PdAg2I6 in P-31m, No. 162
functional: r²SCAN
formation energy from the elements: -0.32 eV atom⁻¹

Rb2SCl6 in Fm-3m
functional: PET-MAD-S 1.6 (machine-learned potential)
lowest ω_opt(Γ) (< 0 if imaginary): 57.87 cm^-1

fluorite-type lanthanum dihydride in Fm-3m, No. 225
functional: BEEF-vdW
computed bandgap: 0.00 eV
expt.: band gap 0 eV (metallic, no gap)

ScAgCr2O8 in I-4m2, No. 119, at 2.5 GPa
functional: HSE06
computed direct band gap: 1.945 eV

ZrAu in P4/mmm, No. 123
functional: r²SCAN
remark: doubtful: two programs disagree under PBEsol
density: 12.24 g/cm3

CuAuCdSnTe4 in I-4, No. 82
functional: PET-OMAD-S (machine-learned potential)
atomic volume: 31.0 Å^3/atom

BaZnCd3 in I4mm, No. 107
functional: GGA-PBEsol
incompressibility: 44 GPa

InGaS2 in Pmn21, -2.4% uniaxial strain along [010]
functional: r2SCAN+D4
atomic volume: 22.2 Å^3/atom

Sr2Ir3Ag in R-3m, No. 166
functional: LDA
remark: doubtful: it includes the strain energy of another functional's geometry
formation energy from the elements: -0.17 eV atom⁻¹

NaInS2 in C2, No. 5
functional: GGA-PBEsol
lowest ω_opt(Γ) (< 0 if imaginary): 49.76 cm^-1
average high-frequency dielectric constant: 5.440
zero-frequency electronic refractive index (directional average): 2.333

Sc2ZrPd3 in P4/mmm
functional: HSE06
near-Fermi-level density of states (DOS, window half-width ≈ 0.2 eV): 0.669 states/eV per atom

TiV2SiC4 in P3m1
functional: BEEF-vdW
near-Fermi-level density of states (DOS, window half-width ≈ 0.2 eV): 0.397 states/eV per atom

CuPt-ordered GaAlAs2 in R3m, No. 160
functional: RPA@r2SCAN
formation energy from the elements: -0.55 eV atom⁻¹

MgSe in P42/mnm, at 3 GPa
functional: MGGAC
computed bandgap: 4.44 eV
expt.: MgSe (zinc blende, F-43m) at ambient pressure: band gap 4.05 eV (300 K)

FeCd2Ag in P4/mmm, No. 123
functional: HSE06
remark: doubtful
incompressibility: 77 GPa

CsSrBiBr6 in P312, No. 149, -0.8% biaxial strain in the (11-20) plane
functional: HISS
computed bandgap: 4.79 eV

CZTS (Cu2ZnSnS4) in I-4, No. 82
functional: GGA-PBEsol
atomic volume: 19.4 Å^3/atom
expt.: volume 20.02 Å³/atom (293 K, diffraction)

SeO2 in C2/c
functional: rVV10
remark: without LO-TO splitting
ω_max(Γ): 689 cm^-1

TiPdPtTe3Se3 in R3, No. 146
functional: vdW-DF3-opt2
remark: doubtful: it relaxed to a cell whose proportions differ from the given one's by over 8%
excess enthalpy over a mechanical mixture of R3 Ti2PdTe3Se3 and R3 PdPt2Te3Se3: 57.59 meV per atom

Sc5InN6 in P2/m, No. 10
functional: GGA-PBEsol
orientationally averaged effective hole mass (harmonic average): 0.426 m_0
Hill shear modulus: 145.7 GPa
VRH Young's modulus: 354.0 GPa
ν (Hill average): 0.215
vL (polycrystal): 8.827 km/s

Mg2ZnO3 in P-6m2, No. 187
functional: SCAN+rVV10
formation energy from the elements: -2.57 eV atom⁻¹

HfSn2 in I4/mcm, No. 140
functional: HSE06
remark: without LO-TO splitting
ω_max(Γ): 203 cm^-1

RhZn2Al6 in P-62m, No. 189
functional: GGA-PBEsol
Hill shear modulus: 37.77 GPa
VRH Young's modulus: 100.1 GPa
elastic tensor component C11: 198.6 GPa
elastic tensor component C12: 72.98 GPa
elastic tensor component C13: 71.32 GPa
elastic tensor component C33: 93.41 GPa

Rh2O3(II)-type gallium oxide, +2% biaxial strain in the (100) plane, other dimensions held
functional: r2SCAN+D3(BJ)-ATM
average high-frequency dielectric constant: 4.345
zero-frequency electronic refractive index (directional average): 2.084
expt.: unstrained Ga2O3 (C2/m): electronic permittivity 3.61, refractive index 1.88 (single crystal, at 980 nm, higher of two values)

AlNiP in P63/mmc, No. 194, on the lattice of MgNiP
functional: r²SCAN
net magnetization: 0.00 μB/atom

ZrVCSi in P-3m1, No. 164
functional: rVV10
near-Fermi-level density of states (DOS, window half-width ≈ 0.2 eV): 0.449 states/eV per atom

MgAu2Ga in P4/mmm, No. 123
functional: BLYP
remark: doubtful
average vF: 11.85 10⁵ m/s

TiCuAl4 in I4/mmm, No. 139
functional: GGA-PBEsol
near-Fermi-level density of states (DOS, window half-width ≈ 0.2 eV): 0.940 states/eV per atom
Hill shear modulus: 44.14 GPa
VRH Young's modulus: 112.4 GPa
elastic tensor component C11: 100.8 GPa
elastic tensor component C12: 74.59 GPa
elastic tensor component C13: 54.42 GPa

In2Al2PSbAs2 in Pm, No. 6
functional: HSE06
atomic volume: 26.3 Å^3/atom

TiSi3C4 in R3m, No. 160, at 16 GPa
functional: r²SCAN
lowest ω_opt(Γ) (< 0 if imaginary): 102.2 cm^-1
κl,avg (300 K): 140.0 W/(m·K)
basal-plane (⊥ c) lattice thermal conductivity at T = 300 K: 197.0 W/(m·K)
average lattice thermal conductivity of the isotopically pure crystal at 300 K: 164.3 W/(m·K)

ZnCdAt4 in I-4, No. 82, 1 + 1 superlattice
functional: DSH
computed bandgap: 3.24 eV

lutetium(III) selenide (Lu2Se3) in R-3c, No. 167
functional: HSE06
computed direct band gap: 3.223 eV